DFT results

When K3SbS3 (R3m) is calculated with SevenNet-0 (machine-learned potential), the lowest q = 0 optical phonon frequency ν_opt (minus sign if imaginary) is 49.28 1/cm.

When Ti2Mo2CN (Imm2) is calculated with HSE06, the atomic volume is 12.2 Å³ per atom.

We ran SOGGA11 on HfPdCu4 (F-43m) and found that its heat of formation is -0.29 eV/atom.

When Cs5CuO2Te (P4/mmm) is calculated with GAM, the electron effective mass is 0.48 m₀.

We ran r2SCAN on nickel trialuminide (Pmmm) and found that its atomic volume is 13.8 Å³ per atom.

When MoFeCoSi (F-43m) is calculated with r2SCAN, the atomic volume is 12.0 Å³ per atom.

When MgMnNi4Au2N2 (I4/mmm) is calculated with PBEsol+DMFT (remark: not the ground state), the largest long-lived d-shell local moment in the paramagnetic state is 3.445 μB and the maximum equal-time d-shell moment is 3.622 μB.

When CdTl4Sb4Te (R3m) (constrained to the CdTl4Sb4Se lattice) is calculated with r2SCAN, the lowest q = 0 optical phonon frequency ν_opt (minus sign if imaginary) is 17.28 1/cm.

We ran PBEsol on LiCo2Si (Fm-3m) and found that its lowest q = 0 optical phonon frequency ν_opt (minus sign if imaginary) is 259.2 1/cm.

We ran PBEsol on SrCaNBr (R3m) and found that its atomic volume is 21.8 Å³ per atom.

We ran r2SCAN+SOC on Ta2PtAg3 (R-3m) and found that its atomic volume is 17.1 Å³ per atom.

We ran HISS on AuGaSe2 (I-42d) and found that its calculated energy band gap is 0.59 eV.

We ran GFN1-xTB (tight binding) on In4AsP3 (Cm) and found that its bulk elastic modulus is 64 GPa.

In experiments on unstrained CoSi2 (Fm-3m), the volume is 12.87 Å³/atom (diffraction). We ran r2SCAN-L on CaF2-type cobalt disilicide (-3% [111] uniaxial strain) and found that its atomic volume is 12.4 Å³ per atom.

We ran PBEsol on NaAlO2 (P63/mmc) (remark: doubtful) and found that its orientationally averaged effective hole mass (harmonic average) is 1.030 m₀.

When AgAuAl2O4 (P-6m2) (1 + 1 superlattice) is calculated with r2SCAN, the mass density is 7.931 g/cm^3, the mean NN distance is 1.967 Å, the unit-cell parameter a is 2.890 Å, the lattice parameter c is 12.24 Å, the average bond length from Ag to its 2 closest atoms is 2.109 Å and the average bond length from Au to its 2 closest atoms is 2.117 Å.

We ran LDA on La2C2N4ClF (Pm) (remark: doubtful: it includes the strain energy of another functional's geometry) and found that its heat of formation is -1.65 eV/atom.

When CsRbH2Se2 (Pm) is calculated with EV93, the relative permittivity εr (electronic contribution, averaged over directions) is 2.795 and the directionally averaged long-wavelength refractive index is 1.672.

When K5AuBr4 (C2/m) (constrained to the K5AuCl4 lattice) is calculated with r2SCAN (remark: without LO-TO splitting), the highest-frequency Γ mode without LO–TO splitting is 162 1/cm.

We ran r2SCAN on Sc3N2 (P-3m1) (biaxial ε∥ = +0.5%, (0001) plane) and found that its DOS near EF (about ±0.2 eV) is 0.323 states/eV per atom, its strain energy per atom is 0.811 meV atom⁻¹ and its direction-averaged in-plane stress σip (positive for tension) is 1.810 GPa.

When Ga8As7Sb (P-4m2) is calculated with GFN1-xTB (tight binding), the atomic volume is 24.7 Å³ per atom.

When MgCdGa4O8 (F-43m) is calculated with PBEsol, the electron effective mass is 0.24 m₀.

When VPbO2 (R-3m) (-1% [11-20] uniaxial strain) is calculated with r2SCAN, the maximum site-projected spin moment is 1.590 μB.

We ran PBEsol on MgCd2Sc6In3 (C2/m) and found that its isotropic aggregate VS is 2.473 km/s and its θD^el is 295.5 K.

We ran WC on Cs2CdCl2Br2 (I4/mmm) and found that its isotropic shear modulus μ (Hill approximation) is 6.65 GPa, its aggregate Young's modulus Y (VRH) is 17.68 GPa, its elastic stiffness coefficient c11 is 38.23 GPa, its elastic stiffness coefficient c12 is 8.98 GPa and its elastic stiffness coefficient c13 is 8.24 GPa.

We ran HSE06 on TiSn2Se6 (C2/m) (remark: doubtful) and found that its calculated minimum direct band gap is 0.896 eV.

When Pb2Sn3HgSe6 (Cm) (constrained to the Pb2Sn3HgS6 lattice) is calculated with SevenNet-l3i5 (machine-learned potential), the lowest q = 0 optical phonon frequency ν_opt (minus sign if imaginary) is 25.61 1/cm.

We ran optPBE-vdW on Cr3WSb8 (P422) (biaxial ε∥ = -2.4%, (110) plane) and found that its DOS near EF (about ±0.4 eV) is 0.659 states/eV per atom, its spin polarization P close to the Fermi level is 29.46 %, its maximum site-projected spin moment is 2.874 μB, its strain energy per atom is 14.25 meV atom⁻¹ and its direction-averaged in-plane stress σip (positive for tension) is -4.523 GPa.

When CsAuO2 (C2/m) is calculated with PBEsol (remark: doubtful: two programs disagree under PBEsol), the extinction coefficient k at 193 nm is 1.121.

We ran B3PW91 on Mg3Hg3S4Se2 (P3m1) and found that its calculated minimum direct band gap is 1.221 eV.

We ran r2SCAN on Ti2Ni3 (C2/m) and found that its ρ(300 K) is 84.6 μΩ·cm.

We ran MS1 on SrPd2SiP (I4mm) and found that its heat of formation is -0.77 eV/atom.